Simulation summary

Calculations on FrKAg2Te2 in P-3m1 with HSE06 yield a calculated width of the largest electronic gap close to EF of 1.247 eV and a calculated occupied-unoccupied gap of 1.247 eV.
Calculations on TiNi2Ga in P4/mmm with PET-OMat-S (machine-learned potential) yield a ΔEf of -0.42 eV/atom. When TiNi2Ga (Fm-3m) is measured, the formation enthalpy is -170 kJ/mol (298 K, direct reaction calorimetry).
With LDA, we obtain for CaTi2Ga4 in I4/mmm a DOS near EF (about ±0.2 eV) of 0.852 states/eV per atom.
Calculations on Mg4SnTe4Se in Cm with vdW-DF2 yield a reciprocal of the direction-averaged inverse hole effective mass of 1.190 m_0.
With SevenNet-l3i5 (machine-learned potential), we obtain for γ-TaNO(001) (19.2 Å film) a γ_surf of 1.07 J m-2.
With HISS, we obtain for Rb2HOBr(100) in P21/m (13.1 Å film) a calculated smallest valence-to-conduction band gap at the same k-point of 5.267 eV.
Calculations on Cr4AlTe8(001) in F-43m (16.6 Å film) with HISS (remark: doubtful: this k-mesh is coarse for a metal) yield an E_vac − EF of 5.65 eV.
Calculations on TiCu2Ag6 in Immm with PET-OMat-S (machine-learned potential) yield a V/N of 16.5 Å^3/atom.